We ran HSE on KLaNBr (R3m) and found that its calculated smallest direct gap is 3.639 eV.

In the lab, Zn0.8Mg0.2O (alloy, Fm-3m) shows a smallest direct gap of 4.73 eV (film, abstract says band gap). When MgZn4O5 (R3m) (-2.25% biaxial strain in the (0001) plane) is calculated with GGA-PBEsol, the calculated smallest direct gap is 0.862 eV.

We ran GGA-PBEsol on Ba3Ti2O7 (Fmm2) (+1% biaxial strain in the (001) plane) (remark: doubtful) and found that its hole mass (harmonic mean over directions) is 1.423 m_e.

When the lithium titanium molybdenum oxide Li2TiMoO6 (R-3) is calculated with PBEsol+U, the volume is 10.1 Å³/atom.

When Bi2GaInO6 (P-6m2) is calculated with GGA-PBEsol, the energy of formation is -1.47 eV/atom.

We ran DFT-LDA on Cs$_{2}$Al$_{2}$Br$_{3}$F$_{3}$ (R3m) (in the Cs$_{2}$Tl$_{2}$Br$_{3}$F$_{3}$ lattice) and found that its mean distance to the nearest neighbour is 2.441 Å and its mean distance from the Al site to its 3 nearest neighbours is 2.191 Å.

Experimentally, unstrained SiO2 (P3121) has a band gap of 8.6 eV (XPS valence edge plus core-level electron energy loss onset). When alpha-quartz SiO2 (P3121) (-3% biaxial strain in the (0001) plane) is calculated with HSE06@PBE, the calculated band gap is 7.86 eV.

When Pd$_{2}$Ge (P6$_{3}$/mmc) is calculated with TPSS (remark: doubtful: it includes the strain energy of another functional's geometry), the energy of formation is -0.45 eV/atom.

When RuNbN$_{2}$ (P4/mmm) is calculated with GGA-PBEsol, the density of states within about 0.2 eV of the Fermi level is 0.553 states/eV per atom and the mean Fermi velocity is 3.940 10⁵ m/s.

In the lab, ZnCl2 (P21/c) shows a volume of 25.10 Å³/atom (diffraction). When ZnCl$_{2}$ (zinc chloride) (R-3m) is calculated with rVV10, the volume is 21.6 Å³/atom.

When AgCl (silver chloride) (F-43m) (+3% strain applied along the [110] axis) is calculated with RPBE, the energy relative to the unstrained cell is 0.872 meV/atom and the uniaxial stress, positive in tension is 0.405 GPa.

When MnBr2 (P-3m1) is measured, the band gap is 5.1 eV (film, 2 layers, 1.7 K, scanning tunnelling spectroscopy). When MnBr$_{2}$ (manganese bromide) (C2/m) (strained +1.5% in shear between [010] and [001]) is calculated with LDA (VWN), the calculated band gap is 1.33 eV.

When Na$_{2}$InGa (F-43m) is calculated with PBEsol+D3(BJ), the energy of formation is -0.15 eV/atom.

When FeNiB2 (Pmn21) (+1% biaxial strain in the (001) plane) is calculated with GGA-PBEsol, the volume is 7.8 Å³/atom.

We ran GFN1-xTB (tight binding) on WSSe (Cm) and found that its volume is 17.9 Å³/atom.

When BaPd2PSb (P4mm) is calculated with GGA-PBE, the lattice constant a is 4.408 Å, the lattice constant c is 6.141 Å, the density is 6.999 g/cm³, the mean distance to the nearest neighbour is 2.706 Å, the shortest distance from Sb to its first shell of neighbours is 2.718 Å and the longest distance from Sb to its first shell of neighbours is 2.757 Å.

We ran r²SCAN on Ga$_{4}$C (P-43m) (at a pressure of 4 GPa) and found that its volume is 15.1 Å³/atom.

When MoGeSi (I4mm) ((001) plane strained biaxially by +3%, remaining dimensions unchanged) is calculated with DFT-LDA (remark: doubtful), the density of states within about 0.2 eV of the Fermi level is 0.121 states/eV per atom.

We ran DFT-LDA on YGaAl$_{2}$N$_{4}$ (C2/m) (+1% [100] uniaxial strain, lateral dimensions fixed) and found that its hole mass (harmonic mean over directions) is 0.476 m_e, its energy relative to the unstrained cell is 1.470 meV/atom and its uniaxial stress, positive in tension is 4.717 GPa.

When In$_{2}$NP (R3m) is calculated with GGA-PBE, the density of states within about 0.2 eV of the Fermi level is 0.121 states/eV per atom.

We ran rev-vdW-DF2 on InFePBr (P4mm) (in the InScPBr lattice) and found that its net moment is 0.83 μB/atom.

We ran GGA-PBEsol on YNiGa$_{3}$ (Cmmm) and found that its energy of formation is -0.54 eV/atom.

We ran GGA-PBEsol on FePt$_{2}$Ni$_{9}$ (Cmmm) (remark: doubtful: it includes the strain energy of another functional's geometry) and found that its energy of formation is -0.05 eV/atom.

We ran r²SCAN on AuCuSn2 (P3m1) (-3.6% biaxial strain in the (0001) plane) and found that its calculated band gap is 0.00 eV.

We ran PET-OMat-S (machine-learned potential) on BaTiO$_{3}$ (BTO) (Pm-3m) (in the SrTiO$_{3}$ lattice) and found that its lowest optical phonon at the zone centre (negative if imaginary) is -95.91 cm⁻¹.

We ran PET-OMAD-S (machine-learned potential) on TaNb (P4/nmm) ((001)-plane biaxial strain: -2%) and found that its volume is 17.4 Å³/atom.

When CdSe2O5 (phase not stated) is measured, the formation enthalpy is -828 kJ/mol, or -1.0727 eV/atom (298 K). We ran SevenNet-l3i5 (machine-learned potential) on CdSe2O5 (C2/c) and found that its energy of formation is -0.89 eV/atom.

When a sheet of TaNbS2Se2 (+2% uniaxial strain along a shortest lattice vector) is calculated with GGA-PBEsol, the density of states within about 0.2 eV of the Fermi level is 0.514 states/eV per atom, the energy relative to the unstrained cell is 3.084 meV/atom and the uniaxial stress, positive in tension is 1.516 N/m.

As measured, Zr (P63/mmc) has a bulk modulus of 89 GPa. When face-centered cubic zirconium is calculated with EAM (force field), the bulk modulus is 91 GPa.

When InSe (P63/mmc) is measured, the band gap is 1.34 eV (single crystal, 17 K, optical absorption edge). We ran PBE+D3 on beta-indium monoselenide (P6$_{3}$/mmc) and found that its calculated smallest direct gap is 0.275 eV.

When Li2O (Fm-3m) is measured, the bulk modulus is 90 GPa (anti-fluorite). We ran GGA-PBE on antifluorite lithium oxide and found that its bulk modulus is 81 GPa.

When SnGe$_{2}$Si$_{7}$ (R3m) is calculated with PET-MAD-S 1.6 (machine-learned potential) (remark: without LO-TO splitting), the top optical phonon is 494 cm-1.